Calculated properties

BiBr3 (#176); DFT (r2SCAN); atomic volume: 37 A^3/atom; vs experiment: BiBr3 (C2/m): volume 36.37 Å³/atom (diffraction)
ordered Ta0.25Nb0.75S2 (#156); GFN1-xTB (tight binding); atomic volume: 16 A^3/atom
2H-WSe2 (#194), under biaxial strain of -1.5% in the (0001) plane; MACE-MPA-0+D3(BJ) (machine-learned potential); atomic volume: 20 A^3/atom; vs experiment: unstrained WSe2 (P63/mmc): volume 20.15 Å³/atom (diffraction)
Ni2ZnPb (#225); DFT (r2SCAN); atomic volume: 14 A^3/atom
IrNiGeSi (Pm), -0.75% biaxial strain in the (001) plane; DFT (PBE); atomic volume: 14 A^3/atom
YReOs2Si2 (Cmmm), at 1.5 GPa; optB86b-vdW; atomic volume: 16 A^3/atom
MnSbO3F (P21/c); PBE+U; atomic volume: 13 A^3/atom
PbTiO3 (P4mm), +2.4% biaxial strain in the (001) plane; vdW-DF-C09; atomic volume: 13 A^3/atom; vs experiment: unstrained PbTiO3 (P4mm): volume 12.63 Å³/atom (diffraction)
2H-PbI2, under biaxial strain of -0.75% in the (0001) plane; PBE+D3(BJ); atomic volume: 42 A^3/atom; vs experiment: unstrained PbI2 (P-3m1): volume 41.79 Å³/atom (diffraction)
Cu2ZnTiS4 (Pmn21); MACE-MPA-0 (machine-learned potential); atomic volume: 20 A^3/atom
EuFe2PAs (#107), ε_[100] = -2.4%, uniaxial; SevenNet-0 (machine-learned potential); atomic volume: 16 A^3/atom
ordered Ta0.2Nb0.8As (#12); DFT (PBEsol); atomic volume: 18 A^3/atom